First-principles data

Q: What does a test of r²SCAN+U+rVV10's magnetic order (no splitting calculated) give for CrVF5 in No. 15?
A: The mean altermagnetic spin-splitting energy calculated with the HSE06 hybrid functional is 0.000 eV.

Task: estimate the r²SCAN+U result for MnRuO4 in P-421m.
Answer: heat of formation -1.6 eV per atom

Measurements on Ge (Fd-3m) find a volume of 22.63 Å³/atom (298 K, diffraction).
Task: estimate the PBEsol result for β-tin Ge.
Answer: volume 18 Å³/atom

Task: estimate the r2SCAN result for SrFe2Ni3 in No. 191.
Answer: total magnetic moment per atom 1.2 μ_B/atom

In experiments on Ag2HgSnS4 (wurtzite-stannite, Pmn21), the band gap is 1.32 eV.
Task: estimate the r²SCAN+rVV10 result for Ag2HgSnS4 in No. 121.
Answer: calculated lowest direct bandgap 0.27 eV

Q: What does r2SCAN give for Ba3Nb2Mo2O13 in No. 139?
A: The calculated bandgap energy is 0.0 eV.

Task: estimate the r²SCAN+U result for MnCrGeO6 in No. 102.
Answer: total magnetic moment per atom 0.0 μ_B/atom

Q: What does r²SCAN+rVV10 give for CuBe2AsS in No. 129?
A: The modulus of rigidity is 31 GPa and the Young's modulus E is 76 GPa.

Task: estimate the r2SCAN result for CsTa(BO3)2 in No. 166.
Answer: calculated lowest direct bandgap 3.40 eV

Task: estimate the r²SCAN+U result for Na4Ni2Sn5O14 in C2.
Answer: crystal density 5.23 g/cm³ and ΔE vs. competing phases 36 meV/atom

Q: What does r²SCAN0 give for Ba4Cd3O4S3 in No. 186?
A: The r2SCAN0 band gap is 4.02 eV.

Q: What does r²SCAN+D4 give for O3N2H6S4 in No. 1?
A: The heat of formation is -0.5 eV per atom.

Task: estimate the r2SCAN result for V4RhPtB4 in No. 47.
Answer: crystal density 8.89 g/cm³, ΔE vs. competing phases 78 meV/atom, atomization energy per atom 6.17 eV per atom and density of states at the Fermi energy 0.72 per eV per atom

Task: estimate the r2SCAN result for Li2SrSi2 in I4/mmm.
Answer: total magnetic moment per atom 0.0 μ_B/atom

Q: What does PBE give for UAgP in No. 194?
A: The volume is 20 Å³/atom.

Q: What does r2SCAN give for CsBaCo4As4 in No. 65?
A: The volume is 21 Å³/atom.

Q: What does HSE06+D3 give for BiBO3 in P6322?
A: The total magnetic moment per atom is 0.0 μ_B/atom.

Q: What does r2SCAN give for LiMg3ScO5 in No. 160?
A: The total magnetic moment per atom is 0.0 μ_B/atom.

Task: estimate the r2SCAN result for CeFe2Si2 in No. 139.
Answer: site magnetic moment (max.) 2.70 μB, magnetic polarization J 0.84 T, absolute spin polarisation at the Fermi level 49 % and energy gain of the FM state over the most stable alternative spin configuration 17 meV per magnetic atom

Task: estimate the HSEsol result for Cs2PbF6 in No. 225.
Answer: calculated bandgap energy 6.1 eV

Q: What does r2SCAN give for CaCO3 in P213?
A: The total magnetic moment per atom is 0.0 μ_B/atom.

Q: What does r2SCAN give for Li3Mn2OsO6 in No. 12 (remark: the magnetic order is undecided)?
A: The total magnetic moment per atom is 0.6 μ_B/atom.

Task: estimate the r2SCAN result for SrHgO2 in Pnnm.
Answer: heat of formation -1.8 eV per atom

Q: What does r2SCAN give for USiS in No. 129 (remark: the magnetic order is undecided)?
A: The total magnetic moment per atom is 0.0 μ_B/atom.